DFT results

indium aluminum antimonide (InAl2Sb3) [P3m1], (11-20)-oriented surface, d_slab = 9.0 Å / PBE / VBM depth below vacuum 4.77 eV
MgZnO2 [P3m1], (11-20) surface, 6.6 Å film / BLYP / VBM depth below vacuum 5.70 eV
magnesium zinc aluminum oxide (MgZnAl4O8) [I-4m2], Pb at the Al position, substituted fraction x = 1/8 / PBE (remark: doubtful) / M_tot per cell 0.240 μ_B / highest spin moment of any atom 0.063 μ_B
Co [Fm-3m], vanadium substitutional, substituted fraction x = 1/27 / PBE (remark: doubtful) / unit cell dimension a 3.527 Å / average bond length at the dopant site (12 nearest neighbors) 2.509 Å / relative change in mean atomic volume 0.487 %
rock-salt ZrC, (001)-oriented surface, d_slab = 4.7 Å / PBE (remark: doubtful: it includes the strain energy of another functional's geometry) / surface energy σ 1.63 J m-2; vs lab value: ZrC (Fm-3m): mean surface energy = 0.9 J/m²
HPbOBr [Pnma], (100)-oriented surface, d_slab = 3.6 Å / PBEsol / EA 3.36 eV
Mg2Zn4S3Te3 [Cm], (010)-oriented surface, d_slab = 6.2 Å / HSE06@PBE / theoretical E_gap 3.24 eV
Mn2CoNiAl2Si2 [P-4m2] / PBE / ρ_calc 6.204 g/cm^3 / nearest-neighbor distance averaged over all atoms 2.434 Å / average distance d_avg from Co to the 8 nearest atoms 2.428 Å / average distance d_avg from Ni to the 8 nearest atoms 2.468 Å
C14 Laves phase TiFe2 [P63/mmc], Mo substituting for Fe (site 2 of 2), 12.5% Mo / r2SCAN (remark: doubtful: the average over energy may be far from the value at the Fermi level itself, and can even change the other way) / near-Fermi-level density of states (DOS, window half-width ≈ 0.4 eV) 0.686 states/eV per atom
tantalum niobium carbide (TaNbC2) [P-6m2], (11-20)-oriented surface, d_slab = 5.6 Å / PBE / surface energy σ 2.08 J m-2
InGaSTe [Pmn21], (100) surface, 8.2 Å film / LDA (remark: doubtful: it includes the strain energy of another functional's geometry) / surface energy σ 0.32 J m-2
cubic BAs / PBE / V/N 14.0 Å³/atom; vs lab value: volume = 13.63 Å³/atom (diffraction)
lithium lead oxide (Li8PbO6) [R-3] / PBEsol / unit cell dimension a 5.535 Å / length of lattice vector c 15.64 Å; vs lab value: a = 5.543, c = 15.63 Å (diffraction)
In2Ga2Al2Sb5As [Pm] / PET-OMat-S+D3(BJ) (machine-learned potential) / V/N 29.8 Å³/atom
ZrTiN [Cmmm], (010) surface, 3.8 Å film / PBE / nearest-neighbor distance averaged over all atoms 2.115 Å / slab thickness d between the centres of the outermost atoms 2.887 Å / shortest interatomic distance d_min 2.084 Å
cesium aluminum bromide (CsAlBr4) [Pnma] / PBE / formation energy per atom -1.56 eV atom⁻¹
strontium chloride (SrCl2) [Pnnm], (010)-oriented surface, d_slab = 10.0 Å / PBE / VBM depth below vacuum 7.51 eV
WMo3SeTe7 [P3m1], P at the Te position (site 5 of 7), substituted fraction x = 1/28 / r²SCAN+rVV10 / theoretical energy gap between occupied and unoccupied states 0.000 eV
chalcopyrite AgInS2 [I-42d], neutral Ag vacancy, 32-atom cell, from the pure elements / SevenNet-0 (machine-learned potential) / formation energy 0.82 eV
Na2SO4-V, neutral vacancy on the Na sublattice, calculated in a cell of 42 atoms / r2SCAN / mean outward relaxation of the nearest neighbours around the defect 0.171 Å / maximum host-atom displacement 0.351 Å
Si2GeSn [P3m1], (11-20)-oriented surface, H-passivated thin film, t = 4.1 Å / r2SCAN / EA 2.82 eV
Ir2SbAsS2 [P2_1], (001)-oriented surface, d_slab = 17.7 Å / LDA / VBM depth below vacuum 5.20 eV
strontium lanthanum germanide (SrLaGe4) [P6/mmm], (11-20)-oriented surface, d_slab = 4.4 Å / LDA / theoretical E_gap 0.00 eV
ZrNBr [Pmmn], sheet, 3 layers / HSE06@PBE / theoretical E_g^dir 3.126 eV
indium gallium selenide (In2GaSe3), 2D sheet / PBE / formation energy per atom -0.54 eV atom⁻¹
iron arsenide (Fe2As) [P-62m] / revPBE / near-Fermi-level density of states (DOS, window half-width ≈ 0.4 eV) 0.994 states/eV per atom / spin polarization near E_F -63.00 % / highest spin moment of any atom 2.320 μ_B; vs lab value: Fe2As (Cu2Sb type, P4/nmm): ordered moment = 2.05 μB (for Fe, site M(II))
Co3Al8 [C2/m], neutral Co vacancy (next to 11 Al and 1 Co), 33-atom cell / LDA / near-Fermi-level density of states (DOS, window half-width ≈ 0.4 eV) 0.449 states/eV per atom
ZrTiPt2Si2 [Pmn21], (100) surface, 7.7 Å film / PBE / E_vac − E_F 4.45 eV
Al2Ga4Se3S3 [Cm] / PET-OMat-S+D3(BJ) (machine-learned potential) / V/N 23.0 Å³/atom
yttrium gallium aluminum nitride (Y3GaAlN5) [Cm] / LDA (remark: doubtful: it includes the strain energy of another functional's geometry) / formation energy per atom -1.47 eV atom⁻¹
lead calcium hydride (PbCaH4) [Pmn2_1], (100)-oriented surface, d_slab = 9.0 Å / PBE (remark: doubtful: it includes the strain energy of another functional's geometry) / surface energy σ 0.21 J m-2
GeC [P-6m2], sheet, 2 layers / LDA / theoretical E_g^dir 1.488 eV